DFT results

tetragonal La4As2O (I4/mmm)
functional: r²SCAN+rVV10
V/N: 26 Å3/atom

monoclinic Cu2Ga2Se3S (C2)
functional: r²SCAN+rVV10
density: 5.37 g cm⁻³
energy relative to competing phases: 4 meV atom⁻¹
cohesive energy E_c: 3.78 eV atom⁻¹

tetragonal NbCuSi2 (P4/nmm), (1 1 3) facet
functional: r²SCAN
surface energy γ: 2.1 J m-2

monoclinic NaTa3O8 (P21/m)
functional: r²SCAN
density: 6.18 g cm⁻³
energy relative to competing phases: 164 meV atom⁻¹
cohesive energy E_c: 6.83 eV atom⁻¹

hexagonal AlHf4N3 (P63/mmc)
functional: PBEsol
V/N: 13 Å3/atom

ferroelectric LiTaO3 (R3c)
functional: HSE06
theoretical band gap: 5.4 eV
expt.: band gap 4.71 eV (UV absorption edge)

Y2Ru2Al (Immm), (001) surface
functional: r²SCAN
surface energy γ: 1.3 J m-2

tetragonal SrRu2Sb2 (I4/mmm)
functional: r²SCAN+rVV10
density: 7.92 g cm⁻³
energy relative to competing phases: 60 meV atom⁻¹
cohesive energy E_c: 4.68 eV atom⁻¹
total DOS at the Fermi energy: 0.31 per eV per atom

tungsten, dilute Ge solute
functional: r²SCAN
heat of solution of germanium on the tungsten sublattice: 1.19 eV
solution energy of Ge on the W site at saturation: 1.19 eV
Ge_W defect relaxation volume ΔV_rel: -1.5 Å^3

tetragonal yttrium orthovanadate (I41/amd)
functional: r²SCAN+rVV10
V/N: 13 Å3/atom
expt.: volume 13.28 Å³/atom (diffraction)

monoclinic ZnSnSbP (Cc)
functional: r²SCAN
ΔE_f: -0.2 eV atom⁻¹

monoclinic Mg2ZnTe3 (Cc), (0 1 0) facet
functional: r²SCAN
remark: on (010), C next to Zn, H to Te and Zn
E_a(CH4* dissociation, r2SCAN): 2.16 eV
r2SCAN activation energy for CH4 dissociation from the gas phase: 1.991 eV
r2SCAN saddle-point energy for CH4 dissociation: 1.99 eV

BaPtTeO6 (P312), (0001) surface
functional: r²SCAN
IP: 3.2 eV

beta-germanium disulfide (P21/c), Mn on the Ge site
functional: r²SCAN+rVV10, against HSE06's band edges
deepest-level depth for Mn: 1.70 eV
E_C − E_D: 2.82 eV
acceptor transition level relative to the valence band maximum: 1.77 eV

orthorhombic Hf3B3C (Cmcm)
functional: r²SCAN
net spin moment: 0.0 Bohr magnetons per atom

K3GdBr6 (C2)
functional: r²SCAN+rVV10
modulus of rigidity (G): 5 GPa
modulus of elasticity: 13 GPa

tetragonal TiNb7 (I4/mmm), (1 1 6) facet
functional: r²SCAN
work function Φ: 4.2 eV

antiperovskite Ca3BiN, nonmagnetic calculation
functional: r²SCAN+rVV10
density: 4.95 g cm⁻³
cohesive energy E_c: 4.05 eV atom⁻¹

double perovskite Sr2ErMoO6, (0 0 1) facet
functional: r²SCAN
surface energy γ: 1.1 J m-2

BiCuW2O8 (P-1)
functional: HSE06
theoretical E_g^dir: 2.60 eV
theoretical electronic band gap E_g with SOC included: 1.92 eV
density: 7.88 g cm⁻³
energy relative to competing phases: 17 meV atom⁻¹
expt.: smallest direct gap 1.97 eV (triclinic, powder, steady-state photoluminescence), smallest direct gap 1.95 eV (triclinic, powder, UV-vis absorption)

monoclinic SnGeO4 (P21/c), (1 0 -2) facet
functional: r²SCAN
surface energy γ: 1.5 J m-2

tetragonal Cu2InAlSe4 (I-4)
functional: HSE06
theoretical E_g^dir: 1.50 eV
theoretical electronic band gap E_g with SOC included: 1.44 eV
density: 5.19 g cm⁻³
energy relative to competing phases: 3 meV atom⁻¹

cubic La12Ni6Pb (Im-3)
functional: r²SCAN
V/N: 28 Å3/atom

ZnInAlS4 (I-4)
functional: HSE06
theoretical band gap: 3.3 eV

orthorhombic HgZn3S4 (Pmn21), (0 1 0) facet
functional: band alignment in G0W0 (on r²SCAN's bands)
G₀W₀ ionisation potential (IP): 7.08 eV
G0W0 electron affinity of the most stable surface: 4.38 eV

orthorhombic TbWB4 (Pbam)
functional: r²SCAN
ΔE_f: -0.6 eV atom⁻¹

monoclinic Sr4BiO7 (P21)
functional: r²SCAN+rVV10
remark: the magnetic order is undecided
max. atomic moment: 0.79 Bohr magnetons
J_s: 0.06 T
min(E_non-FM) − E_FM: 0.0 meV per magnetic atom

monoclinic Cr5S8 (C2/m)
functional: r²SCAN
V/N: 17 Å3/atom

AgMgGaSe3 (C2221)
functional: HSE06
theoretical E_g^dir: 1.99 eV
density: 4.76 g cm⁻³
energy relative to competing phases: 7 meV atom⁻¹

orthorhombic Pt3Sn2 (Cmcm), (1 1 0) facet
functional: RPBE
H adsorption energy (RPBE): -0.16 eV
S adsorption energy (RPBE): -0.322 eV
RPBE adsorption energy of H relative to that of S: 0.16 eV

Cr2F5 (C2/c)
functional: r²SCAN+rVV10
ΔE_f: -2.9 eV atom⁻¹

monoclinic Ca2Cd2Te3Se (C2)
functional: HSE06
theoretical band gap: 2.7 eV